formula; space group; system; functional; remark; result; experimental value
Sr₂Ca₄SeTe₅; C2/m; +1% uniaxial deformation along [010]; HSE06; -; "longest center-to-vertex distance in the Te coordination polyhedron 3.303 Å; avg. transverse strain ε_T -0.258 %"; -
CO₂-III; Cmce; P = 2 GPa; HSE06+D3; without LO-TO splitting; maximum zone-center phonon frequency (no LO-TO splitting) 2463 cm^-1; CO2 (alpha-CO2 (cubic), Pa-3): highest zone-centre phonon = 2344 cm⁻¹ (film, 65 K, infrared transmission spectroscopy)